Simulation summary

formula & symmetry & method & bulk modulus [GPa] & expt. \\
\hline
SnWS$_{2}$Se$_{2}$ & P$\bar{3}$m1 & rVV10 & 42 & - \\
FeNiCo & Imm2 & EAM (force field) & 156 & FeNiCo (alloy, Fm-3m): bulk modulus = 177 GPa (from single-crystal sound velocities) \\